Simulation summary

Formula  Symmetry  System  experiment  Functional  Result
rhombohedral GaBAsSb  R3m  biaxially strained by +2.4% in the (0001) plane  -  r2SCAN meta-GGA  unit cell dimension a 3.949 Å; c 18.98 Å; density 5.388 g/cm3; mean NN distance 2.250 Å; shortest center-to-vertex distance in the As coordination polyhedron 2.084 Å; maximum first-shell As–neighbour separation r_max 2.084 Å
hexagonal Ti₂Ga  P6₃/mmc  biaxially strained by -4.5% in the (0001) plane  unstrained Ti2Ga (B8_2 (Ni2In type), P63/mmc): a = 4.514 Å  DFT (PBEsol)  unit cell dimension a 4.274 Å; c 5.531 Å; density 6.282 g/cm3; mean NN distance 2.567 Å; shortest center-to-vertex distance in the Ti coordination polyhedron 2.467 Å; maximum first-shell Ti–neighbour separation r_max 2.828 Å
tetragonal ZrO₂  -  7.5 GPa  ZrO2 (tetragonal, P42/nmc) at ambient pressure: a = 5.11 Å (face-centred fluorite-type cell), density = 6.1 g/cm³ (theoretical density)  DFT (PBEsol)  unit cell dimension a 3.550 Å; c 5.090 Å; density 6.379 g/cm3; mean NN distance 2.072 Å; shortest center-to-vertex distance in the O coordination polyhedron 2.072 Å; maximum first-shell O–neighbour separation r_max 2.072 Å
rhombohedral ScInN₂  R-3m  -  -  DFT (PBEsol)  unit cell dimension a 3.231 Å; c 31.36 Å; density 6.599 g/cm3; mean NN distance 2.264 Å
zinc blende AlAs  -  -  a = 5.63 Å (cubic), density = 3.73 g/cm³ (300 K)  DFT (PBEsol)  unit cell dimension a 5.682 Å; density 3.690 g/cm3; mean NN distance 2.460 Å
hcp Mg  P63/mmc  at 2 GPa  Mg (P63/mmc) at ambient pressure: density = 1.74 g/cm³ (cast); Mg (hcp, P63/mmc) at ambient pressure: a = 3.21, c = 5.21 Å (298 K)  DFT (PBEsol)  unit cell dimension a 3.138 Å; c 5.027 Å; density 1.883 g/cm3; mean NN distance 3.098 Å; shortest center-to-vertex distance in the Mg coordination polyhedron 3.098 Å; maximum first-shell Mg–neighbour separation r_max 3.138 Å
wurtzite AlN  P6₃mc  biaxially strained by -1% in the (0001) plane  unstrained AlN (P63mc): a = 3.112, c = 4.98 Å; unstrained AlN (hexagonal, P63mc): density = 3.255 g/cm³ (298 K)  DFT (PBEsol)  unit cell dimension a 3.082 Å; c 5.012 Å; density 3.303 g/cm3; mean NN distance 1.880 Å; shortest center-to-vertex distance in the Al coordination polyhedron 1.880 Å; maximum first-shell Al–neighbour separation r_max 1.899 Å
cubic Mo  Im-3m  10 GPa  Mo (bcc, Im-3m) at ambient pressure: a = 3.147 Å (298 K), density = 10.2 g/cm³ (298 K)  DFT (PBEsol)  unit cell dimension a 3.095 Å; density 10.75 g/cm3; mean NN distance 2.680 Å; shortest center-to-vertex distance in the Mo coordination polyhedron 2.680 Å; maximum first-shell Mo–neighbour separation r_max 2.680 Å; volume change -3.250 %
trigonal ScGaN₂  P3m1  10 GPa  -  DFT (PBEsol)  unit cell dimension a 3.316 Å; c 5.065 Å; density 4.912 g/cm3; mean NN distance 1.950 Å; shortest center-to-vertex distance in the Ga coordination polyhedron 1.915 Å; maximum first-shell Ga–neighbour separation r_max 1.975 Å
InSb-I  -  8 GPa  InSb (cubic, F-43m) at ambient pressure: a = 6.48 Å, density = 5.78 g/cm³  DFT (PBEsol)  unit cell dimension a 6.233 Å; density 6.489 g/cm3; mean NN distance 2.699 Å; shortest center-to-vertex distance in the Sb coordination polyhedron 2.699 Å; maximum first-shell Sb–neighbour separation r_max 2.699 Å; volume change -12.70 %
α-Zr  P6₃/mmc  -  a = 3.231, c = 5.148 Å, density = 6570 kg/m³ (300 K)  DFT (PBEsol)  unit cell dimension a 3.185 Å; c 5.119 Å; density 6.738 g/cm3; mean NN distance 3.152 Å
tetragonal NaZnAs  P4/nmm  biaxially strained by -1.5% in the (001) plane  unstrained NaZnAs (P4/nmm): a = 4.176 Å  DFT (PBEsol)  unit cell dimension a 4.061 Å; c 7.109 Å; density 4.625 g/cm3; mean NN distance 2.713 Å; shortest center-to-vertex distance in the As coordination polyhedron 2.557 Å; maximum first-shell As–neighbour separation r_max 2.557 Å
RuAl2  Fddd  -  a = 8.011, b = 4.716, c = 8.788 Å (orthorhombic TiSi2 type, ceramic, powder XRD, on the paper's own axes), density = 6.206 g/cm³ (X-ray)  DFT (PBEsol)  unit cell dimension a 4.702 Å; b lattice parameter 7.976 Å; c 8.772 Å; density 6.260 g/cm3; mean NN distance 2.567 Å
B2 RuGa  -  3 GPa  RuGa (Pm-3m) at ambient pressure: a = 3.01 Å (diffraction)  DFT (PBEsol)  unit cell dimension a 2.977 Å; density 10.75 g/cm3; mean NN distance 2.578 Å; shortest center-to-vertex distance in the Ru coordination polyhedron 2.578 Å; maximum first-shell Ru–neighbour separation r_max 2.578 Å; volume change -1.282 %
rhombohedral NaInSe₂  R-3m  -  a = 3.972, c = 20.89 Å (diffraction)  DFT (PBEsol)  unit cell dimension a 3.970 Å; c 20.91 Å; density 5.161 g/cm3; mean NN distance 2.822 Å; shortest center-to-vertex distance in the Na coordination polyhedron 3.008 Å; maximum first-shell Na–neighbour separation r_max 3.008 Å
rhombohedral GeC  R-3m  uniaxial strain ε = -1.2% along [0001]  -  DFT (PBEsol)  unit cell dimension a 3.223 Å; c 16.17 Å; density 5.798 g/cm3; mean NN distance 1.773 Å; shortest center-to-vertex distance in the Ge coordination polyhedron 1.992 Å; maximum first-shell Ge–neighbour separation r_max 1.992 Å